First-principles data

When cubic perovskite KMnF3 (Pm-3m) is calculated with DFT-HSE06, the local spin moment on Mn is 4.25 Bohr magnetons. Experiment gives it an ordered moment of 5 μB (perovskite, for Mn). When hexagonal manganese arsenide is calculated with optB86b-vdW, the local spin moment on Mn is 2.72 Bohr magnetons and the local spin moment on As is 0.10 Bohr magnetons. Experiment gives it an ordered moment of 3.4 μB (NiAs type, for Mn) and an ordered moment of 0.23 μB (NiAs type, for As, induced, antiparallel to Mn moment, neutron diffraction). When Heusler Mn2VGa (Fm-3m) is calculated with LAK, the local spin moment on Mn is 3.67 Bohr magnetons and the local spin moment on V is 2.22 Bohr magnetons. In experiments on it, the ordered moment is -1.28 μB (for Mn, 295 K, neutron diffraction at room temperature) and the ordered moment is 0.7 μB (for V, with roughly 8% anti-site disorder, at 6 K, by neutron diffraction). When CuMnO₂ (C2/m) is calculated with revTPSS, the local spin moment on Mn is 3.14 Bohr magnetons. Experiment gives it an ordered moment of 3.03 μB (for Mn, roughly, at 4 K, by neutron diffraction, on a powder). When cubic perovskite thallium manganese chloride is calculated with r2SCAN+rVV10, the local spin moment on Mn is 4.34 Bohr magnetons. Measurements on TlMnCl3 (phase not stated) find an ordered moment of 4.7 μB (for Mn, 4.2 K, neutron diffraction). We ran BLYP on alpha-manganese(II) orthosilicate and found that its local spin moment on Mn is 4.15 Bohr magnetons. As measured, it has an ordered moment of 4.33 μB (tephroite, single crystal, for Mn, 20 K, M2 site, antiferromagnetic component, in applied magnetic field, polarized neutron diffraction). When wolframite-type MnMoO4 (P2/c) is calculated with B3LYP, the local spin moment on Mn is 4.13 Bohr magnetons. When rock salt manganese monoxide (Fm3̄m) is calculated with optB88-vdW, the local spin moment on Mn is 4.03 Bohr magnetons. In the lab, it shows an ordered moment of 4.58 μB (for Mn). We ran DFT-PBE on ZnMn2O4 (I41/amd) and found that its local spin moment on Mn is 3.10 Bohr magnetons. We ran vdW-DF2 on hauerite (manganese disulfide) and found that its local spin moment on Mn is 4.13 Bohr magnetons. Measurements on it find an ordered moment of 5 μB (for Mn, 4.2 K). When C1b MnPtSn is calculated with r2SCANh, the local spin moment on Mn is 4.30 Bohr magnetons. In the lab, MnPtSn (F-43m) shows an ordered moment of 3.52 μB (cubic half-Heusler, for Mn, 2 K, powder neutron diffraction). When MnPd (Pm3̄m) is calculated with B3LYP, the local spin moment on Mn is 4.35 Bohr magnetons. Measurements on MnPd (P4/mmm) find an ordered moment of 4.4 μB (for Mn, neutron diffraction).